Computed values

Sc₃GeS₂ (P-3m1)
functional: r²SCAN+D3(BJ)-ATM+SOC
E_form: -1.81 eV atom⁻¹

AlGa₂N₃ (C222₁)
functional: MGGAC
theoretical Eg^dir: 3.348 eV
measured: AlGa2N3 (alloy, P63mc): band gap 4.09 eV (film, photoluminescence peak)

Pd₅Ti₃ (P4/mmm), ε_biax = +3% in the (001) plane
functional: MEAM (force field)
remark: without LO-TO splitting
highest-frequency Γ mode without LO–TO splitting: 273 1/cm

GaInBP₃ (Imm2)
functional: r²SCAN
electron effective mass: 0.34 m0

GaSiCN (P3m1)
functional: HSE06
theoretical Eg^dir: 4.144 eV

MgSc2Pd3 (P4/mmm)
functional: PET-OMat-S (machine-learned potential)
Hill shear modulus: 32.51 GPa
E_VRH: 87.85 GPa
C11: 125.5 GPa
C12: 87.95 GPa
C13: 85.34 GPa
C33: 118.6 GPa

TiZrSeTe3 (P3m1), on the lattice of TiMoSeTe3
functional: r²SCAN+rVV10
wavenumber of the lowest-lying optical phonon at the Brillouin zone centre (negative if imaginary): 22.32 1/cm

RhCo2Al4 (R-3m)
functional: vdW-DF2
theoretical VBM–CBM gap: 0.00 eV

CuAu2Zn (I-4m2)
functional: r²SCAN
resistivity–mean free path product in the basal plane: 9.295 10⁻¹⁶ Ω m²
ρ0 × λ (∥ c): 7.439 10⁻¹⁶ Ω m²

double perovskite strontium aluminum tantalate (Fm-3m)
functional: LDA
theoretical VBM–CBM gap: 3.53 eV

NbHfC₂ (R-3m)
functional: r²SCAN
bulk resistivity at room temperature: 21.8 μΩ cm

GaAl2Sb3 (I-4m2)
functional: HSE06
theoretical VBM–CBM gap: 1.38 eV